Calculated properties

With PET-MAD-S 1.6+D3(BJ) (machine-learned potential), we obtain for hexagonal InGaO₃ (P6₃/mmc, #194) (remark: without LO-TO splitting) a highest Γ-point phonon frequency of 681 1/cm.
With AM05, we obtain for CrMoN₂ (P4/mmm, #123) a magnetic moment of 0.52 μB/atom.
With PBE+D3(BJ), we obtain for rhombohedral bismuth triselenide (R3̄m, #166) a C33 of 45.71 GPa, a C44 of 28.63 GPa and a VRH Poisson's ratio of 0.244.
Calculations on Li₆SbBi (R3̄m, #166) (biaxial ε∥ = +1%, (0001) plane) with PBEsol (remark: doubtful) yield a one-third of the trace of the high-frequency dielectric tensor of 11.36 and an orientationally averaged refractive index in the long-wavelength limit of 3.371.
With MACE-MPA-0+D3(BJ) (machine-learned potential), we obtain for ordered AlP₀.₂₅Sb₀.₇₅ (Pmm2, #25) (biaxial ε∥ = +2%, (001) plane) a wavenumber of the lowest-lying optical phonon at the Brillouin zone centre (negative if imaginary) of 62.09 1/cm.
With PBE, we obtain for YRu₂Si₂ (I4/mmm, #139) a cell volume per atom of 16.8 Å3/atom.
With PBEsol, we obtain for YSc₃AlInAs₆ (Pmm2, #25) a cell volume per atom of 21.0 Å3/atom.
With WC, we obtain for AuAg₁₂In₃ (Pmmm, #47) (+1.6% [010] uniaxial strain) a density of states N(E) averaged over approximately EF ± 0.4 eV of 0.293 states/eV per atom.
Calculations on LiHTa₂O₆ (R3, #146) (pressure: 5 GPa) with PBE0@PBE yield a theoretical band gap of 5.86 eV.
Calculations on NaLiSO (P3m1) (at 20 GPa) with CHGNet 0.3.0 (machine-learned potential) yield a cell volume per atom of 11.7 Å3/atom.
With PBE, we obtain for NiSnNb₂O₈ (C2/m, #12) (remark: doubtful) a conduction-band effective mass of 5.60 m_0.
Calculations on InGa₂As₂Sb (P3m1, #156) (biaxial ε∥ = +1%, (101̄0) plane) with PBE+D3 (remark: doubtful) yield a density of states N(E) averaged over approximately EF ± 0.2 eV of 0.025 states/eV per atom.
With PET-OMat-S (machine-learned potential), we obtain for Mn₂Ni₄InGa (R3̄m, #166) a formation energy per atom of -0.20 eV/atom.
Calculations on Na2NbAsO6 (R32) with PBEsol yield a conduction-band effective mass of 0.61 m_0.
Calculations on 1T-HfSe2 (P-3m1) (+3% biaxial strain in the (0001) plane, other dimensions held) with PBE+rVV10L yield a theoretical direct gap Eg,dir of 1.396 eV. Experiment gives unstrained HfSe2 (1T, P-3m1) a smallest direct gap of 2.02 eV (reflectivity).
Calculations on In₄GaAsSb₄ (R3m, #160) with vdW-DF-cx yield a density of states N(E) averaged over approximately EF ± 0.2 eV of 0.035 states/eV per atom.